* triclinic Zr4Zn2O (#2): PBEsol density of states within about 0.4 eV of the Fermi level 0.805 states/eV per atom
* Th3P4-type Th3As4, yttrium atom occupying a thorium lattice site, 1 in 12: HSE06 calculated widest gap near the Fermi level 0.481 eV, calculated gap between filled and empty levels 0.000 eV [experiment: undoped Th3As4 (I-43d): band gap 0.43 eV (experimental value quoted from the Gmelin handbook)]
* tetradymite-type Bi2Te2Se (#166), silicon atom occupying a tellurium lattice site, 1 in 14: r²SCAN+D3(BJ) calculated widest gap near the Fermi level 0.333 eV [experiment: undoped Bi2Te2Se (kawazulite, rhombohedral tetradymite-type, R-3m): band gap 0.3 eV (single crystal, 295 K, infrared reflectance with Kramers-Kronig analysis)]
* Cs2RuCl2Br4 (I4/mmm): LDA calculated widest gap near the Fermi level 0.925 eV, calculated gap between filled and empty levels 0.000 eV